MgTiCu2 in P4/mmm, No. 123 by DFT (PBEsol) -> basal-plane Drude plasma energy ħω_p 4.561 eV, c-axis Drude plasma frequency 4.860 eV, direction-averaged ρλ 10.89 10⁻¹⁶ Ω m², basal-plane ρλ 10.82 10⁻¹⁶ Ω m², c-axis resistivity–mean free path product 11.03 10⁻¹⁶ Ω m², ν_VRH 0.320
Sc2Al3Ge in R-3m, No. 166 by DFT (PBEsol) (remark: doubtful) -> basal-plane Drude plasma energy ħω_p 3.116 eV
BaGa2Sn3 in P6/mmm, No. 191 by DFT (PBEsol) -> basal-plane Drude plasma energy ħω_p 4.863 eV, c-axis Drude plasma frequency 8.333 eV, direction-averaged ρλ 12.82 10⁻¹⁶ Ω m², basal-plane ρλ 17.93 10⁻¹⁶ Ω m², c-axis resistivity–mean free path product 8.168 10⁻¹⁶ Ω m²
WC-type niobium nitride by DFT-LDA (remark: doubtful) -> basal-plane Drude plasma energy ħω_p 1.900 eV; vs experiment: NbN (Fm-3m): plasma energy 10.6 eV (film, ellipsometry)
CuInSb in P4/nmm, on the lattice of AuInSb by r2SCAN meta-GGA (remark: doubtful) -> basal-plane Drude plasma energy ħω_p 7.366 eV, c-axis Drude plasma frequency 6.263 eV
TiGaAl in P4/nmm, No. 129, on the lattice of HfGaAl by DFT (PBEsol) (remark: doubtful) -> basal-plane Drude plasma energy ħω_p 2.909 eV
TiPtRhZn in I-4m2, No. 119, on the lattice of TiPtNiZn by r2SCAN meta-GGA (remark: doubtful) -> basal-plane Drude plasma energy ħω_p 4.048 eV
In3S in R-3m, No. 166, on the lattice of In3Se by DFT (PBEsol) (remark: doubtful) -> basal-plane Drude plasma energy ħω_p 5.456 eV
Zn4La in I4/mmm, No. 139 by r2SCAN meta-GGA (remark: doubtful) -> basal-plane Drude plasma energy ħω_p 4.488 eV, c-axis Drude plasma frequency 5.555 eV
BaRhAl2 in R-3m by r2SCAN meta-GGA (remark: doubtful) -> basal-plane Drude plasma energy ħω_p 5.819 eV, c-axis Drude plasma frequency 1.918 eV
HfGaAl in P4/nmm, No. 129 by r2SCAN meta-GGA (remark: doubtful) -> basal-plane Drude plasma energy ħω_p 3.787 eV
HfRhPtGa in I-4m2, No. 119 by DFT (PBEsol) (remark: doubtful) -> basal-plane Drude plasma energy ħω_p 1.913 eV, basal-plane ρλ 68.44 10⁻¹⁶ Ω m²